Experiment gives unstrained Pd5Ca (P6/mmm) a volume of 16.15 Å³/atom (diffraction). Calculations on hexagonal Pd5Ca [No. 191] (+1.6% (0001) biaxial strain) with SevenNet-0 (machine-learned potential) yield a volume of 18.9 Å3/atom. With DFT-PBE, we obtain for rhombohedral Ni15Co2FeY6 [No. 160] a volume of 14.4 Å3/atom. Calculations on trigonal ordered AlAs0.5Sb0.5 [No. 156] (+2% (0001) biaxial strain) with PET-OMAD-S (machine-learned potential) yield a volume of 26.7 Å3/atom. With SevenNet-l3i5 (machine-learned potential), we obtain for tetragonal Zn5CuO6 [No. 115] a shear modulus (VRH average) of 30.90 GPa, a polycrystalline Young's modulus (Hill) of 85.90 GPa, an elastic stiffness c11 of 188.7 GPa, an elastic stiffness c12 of 83.67 GPa, an elastic stiffness c13 of 120.6 GPa and an elastic stiffness c33 of 145.3 GPa. Measurements on FeS (P4/nmm) find a volume of 16.98 Å³/atom (diffraction). Calculations on tetragonal FeS (iron monosulfide) [No. 129] with DFT (LDA) yield a volume of 15.0 Å3/atom. Calculations on CaCN2 [R-3m] (+2.4% uniaxial strain along [11-20]) with SCAN yield a hole effective mass mh* harmonically averaged over directions of 0.880 m₀, a strain energy per atom of 1.936 meV per atom and a uniaxial stress (tension positive) of 1.811 GPa. Measurements on Sb2Te3 (R-3m) at ambient pressure find a volume of 31.97 Å³/atom (302 K, diffraction). With PBE+D3(BJ), we obtain for Sb2Te3 [R-3m] (at 6 GPa) a volume of 28.3 Å3/atom. Measurements on GaMo4S8 (F-43m) find a volume of 17.77 Å³/atom (diffraction). Calculations on cubic GaMo4S8 [No. 216] with DFT-PBEsol yield a volume of 17.4 Å3/atom. With PET-MAD-S 1.6 (machine-learned potential), we obtain for tetragonal CuTi [No. 129] (-1.5% (001) biaxial strain) (remark: without LO-TO splitting) a maximum zone-center phonon frequency (no LO-TO splitting) of 304 cm^-1. With DFT-PBEsol, we obtain for ZrGe2Si3N8 [C2] (remark: without LO-TO splitting) a maximum zone-center phonon frequency (no LO-TO splitting) of 939 cm^-1. Calculations on monoclinic TaRhSr4O8 [No. 12] with MACE-MPA-0 (machine-learned potential) yield a formation enthalpy of -2.70 eV atom⁻¹. With DFT-PBE, we obtain for monoclinic Hf5C5O2 [No. 12] a theoretical density of 11.13 g/cm^3, an avg. NN distance rNN of 1.947 angstrom, an a of 10.97 angstrom, a unit-cell parameter b of 3.283 angstrom, a unit-cell parameter c of 8.969 angstrom and an interaxial angle β in the conventional cell of 114.5 degrees. Measurements on unstrained InF3 (R-3c) find a band gap of 8.2 eV. With DFT-PBEsol, we obtain for cubic InF3 (indium trifluoride) [No. 221] (-1.2% (001) biaxial strain) a theoretical smallest direct gap of 4.510 eV. With PET-OMAD-S (machine-learned potential), we obtain for monoclinic ScLiAs2O7 [No. 5] (+2.4% axial strain in the [100] direction) a strain energy per atom of 2.133 meV per atom and a uniaxial stress (tension positive) of 2.262 GPa. Calculations on trigonal ordered Sn0.25Ge0.75 [No. 164] (-0.8% (0001) biaxial strain) with PET-OMat-S (machine-learned potential) yield a strain energy per atom of 1.294 meV per atom and an avg. in-plane stress (+ = tension) of -0.970 GPa. With DFT-PBEsol, we obtain for tetragonal AgSbSe2 (silver antimony diselenide) [No. 123] (+1.5% strain along [110], no Poisson relaxation) a DOS near EF (about ±0.2 eV) of 0.276 states/eV per atom, a mean Fermi speed of 4.382 10⁵ m/s, a strain energy per atom of 1.800 meV per atom and a uniaxial stress (tension positive) of 1.800 GPa. Calculations on ZrOS [P3m1] with GW (G₀W₀@PBE) yield a theoretical smallest direct gap of 3.503 eV. With MACE-MPA-0 (machine-learned potential), we obtain for tetragonal ordered Ba0.5Ca0.5CrO3 [No. 123] (-3% (001) biaxial strain) (remark: not the ground state) a strain energy per atom of 16.27 meV per atom and an avg. in-plane stress (+ = tension) of -7.471 GPa. Calculations on orthorhombic Al3Co2NbTi2 [No. 25] (-1.2% axial strain in the [100] direction) with DFT-PBE yield a volume of 14.6 Å3/atom. With rigid-ion Morse (force field), we obtain for Zr3GeO8 [Pmm2] (remark: doubtful: it relaxed to a cell whose proportions differ from the given one's by over 8%) a frequency of the lowest Γ-point optical mode (negative values denote imaginary frequencies) of 101.3 cm^-1. With PET-MAD-S 1.6 (machine-learned potential), we obtain for trigonal NbTaC [No. 156] (-0.75% (0001) biaxial strain) a strain energy per atom of 2.088 meV per atom and an avg. in-plane stress (+ = tension) of -3.232 GPa. Calculations on hexagonal Cu3Ni6Pt3C5 [No. 189] with DFT-PBE yield a volume of 10.3 Å3/atom. With DFT (LDA), we obtain for wurtzite MgTe [P63mc] (-3.6% biaxial strain in the (0001) plane) a strain energy per atom of 17.70 meV per atom and an avg. in-plane stress (+ = tension) of -2.455 GPa. With WC, we obtain for a two-dimensional structure of ordered TiTe1.5S0.5 (+3% in-plane biaxial strain) (remark: doubtful) a DOS near EF (about ±0.2 eV) of 0.479 states/eV per atom.